{"compound": "Sc3Hf2AlRh6", "space_group": "#71", "system": "-2.4% isotropic strain within the (010) plane", "method": "HSE06", "volume [Å³/atom]": 16.3}
{"compound": "Si5C3Ge2", "space_group": "I-4m2", "system": "+0.8% biaxial strain in the (001) plane", "method": "PBEsol", "volume [Å³/atom]": 13.9}
{"compound": "Mg3Al2Se6", "space_group": "#146", "method": "HSE06", "volume [Å³/atom]": 26.6}
{"compound": "SnZn4Se5", "space_group": "#44", "method": "MACE-MPA-0 (machine-learned potential)", "volume [Å³/atom]": 26.2}
{"compound": "LaRh2Zn3", "space_group": "P6/mmm", "method": "HISS", "volume [Å³/atom]": 17.6}
{"compound": "NbO", "space_group": "#221", "system": "+0.5% [111] uniaxial strain", "method": "LDA", "volume [Å³/atom]": 12.1, "experiment": "unstrained NbO (Pm-3m): volume 12.44 Å³/atom (diffraction)"}
{"compound": "ZrSi2O6", "space_group": "#12", "method": "PBEsol", "volume [Å³/atom]": 9.8}
{"compound": "CdAs2", "space_group": "I4122", "method": "LDA", "volume [Å³/atom]": 23.9}
{"compound": "Co4HfNbSi4", "space_group": "#65", "method": "MACE-MPA-0 (machine-learned potential)", "volume [Å³/atom]": 13.0}
{"compound": "Na2LaBiTeS3", "space_group": "#6", "method": "optB88-vdW", "volume [Å³/atom]": 27.3}
{"compound": "CaAgSeBr", "space_group": "R-3m", "method": "rVV10", "volume [Å³/atom]": 27.1}
{"compound": "CsNaOsO4", "space_group": "I-4", "method": "WC", "volume [Å³/atom]": 22.8}
{"compound": "CuPbBi", "space_group": "#216", "method": "PBEsol", "volume [Å³/atom]": 25.0}
{"compound": "Ca6MgCd3InGa", "space_group": "#107", "method": "SevenNet-l3i5 (machine-learned potential)", "volume [Å³/atom]": 28.5}
{"compound": "KAg3Se2", "space_group": "P-3m1", "method": "r²SCAN", "volume [Å³/atom]": 29.8, "experiment": "KAg3Se2 (C2/m): volume 23.98 Å³/atom (diffraction)"}
{"compound": "Sr2Mg2PdPtSi4", "space_group": "C222", "method": "HSE06", "volume [Å³/atom]": 19.5}
{"compound": "SrCaRu2P2", "space_group": "#74", "method": "optB88-vdW", "volume [Å³/atom]": 22.7}
{"compound": "CsK2BiF6", "space_group": "#146", "method": "r²SCAN", "volume [Å³/atom]": 21.7}
{"compound": "ordered GaP0.5Sb0.5", "space_group": "#156", "system": "-1% [1-100] uniaxial strain", "method": "r²SCAN", "volume [Å³/atom]": 24.3}
{"compound": "La2AlPtGe2", "space_group": "#7", "method": "PBEsol", "volume [Å³/atom]": 22.7}
{"compound": "W2Co3Cu", "space_group": "R-3m", "method": "HSE06", "remark": "doubtful: the cells may be in different spin or electronic states, so their differences needn't come from the stated change", "volume [Å³/atom]": 12.7}
{"compound": "Mg3Cu2In", "space_group": "#123", "system": "+0.75% isotropic strain within the (001) plane", "method": "HSE06", "volume [Å³/atom]": 18.3}
{"compound": "Hf2ZrPb3", "space_group": "#65", "method": "HISS", "volume [Å³/atom]": 23.4}
{"compound": "ZrTa3Zn2", "space_group": "#42", "method": "PBEsol", "volume [Å³/atom]": 16.9}
{"compound": "Ga4AlBP6", "space_group": "P3m1", "method": "GFN1-xTB (tight binding)", "volume [Å³/atom]": 20.6}
{"compound": "cubic K2LiAlF6", "space_group": "Fm-3m", "method": "PET-MAD-S 1.6 (machine-learned potential)", "volume [Å³/atom]": 12.0, "experiment": "volume 12.06 Å³/atom (diffraction)"}
{"compound": "chalcopyrite CuAlS2", "space_group": "I-42d", "system": "+3% uniaxial strain along [001]", "method": "r2SCAN+D3(BJ)", "volume [Å³/atom]": 18.2, "experiment": "unstrained CuAlS2 (I-42d): volume 18.38 Å³/atom (diffraction)"}
{"compound": "InAl3AsSb3", "space_group": "#6", "method": "PBEsol", "volume [Å³/atom]": 28.8}
{"compound": "C15 TiCo2", "space_group": "Fd-3m", "system": "+1% biaxial strain in the (110) plane", "method": "r²SCAN", "volume [Å³/atom]": 12.0, "experiment": "unstrained TiCo2 (Fd-3m): volume 12.55 Å³/atom (diffraction)"}
{"compound": "Sr2Cu3Sn", "space_group": "R-3m", "method": "r²SCAN", "volume [Å³/atom]": 21.5}
{"compound": "NiO", "space_group": "#131", "method": "OFR2", "volume [Å³/atom]": 9.6, "experiment": "NiO (Fm-3m): volume 9.12 Å³/atom (diffraction)"}
{"compound": "WIr5Al4", "space_group": "P4/mmm", "method": "BEEF-vdW", "volume [Å³/atom]": 14.1}